Within r²SCAN+rVV10, Li3Ag3PbBr8 in R-3m is found to have a calculated electronic band gap of 2.94 eV.

NaYMg2S4 in No. 164 was studied in HSE, where its calculated electronic band gap equals 3.48 eV.

Within HSE, HfWRe2N6 in Amm2 is found to have a calculated electronic band gap of 0.43 eV.

AlSi in No. 2 was studied in r²SCAN, where its calculated electronic band gap equals 0.00 eV.

Ba2Mg(BO3)2 in No. 166 was studied in r²SCAN0, where its calculated electronic band gap equals 7.90 eV.

BiSc2Te2 in No. 166 was studied in r²SCAN, where its calculated electronic band gap equals 0.00 eV.

Within r²SCAN+rVV10, PbHg3Ti4O12 in No. 204 is found to have a calculated electronic band gap of 2.03 eV. Experiment gives it a band gap of 2.12 eV (cubic A-site-ordered quadruple perovskite, powder, UV-Vis-NIR absorption).

Within HSE, YScTe3Se in P-1 is found to have a calculated electronic band gap of 0.97 eV.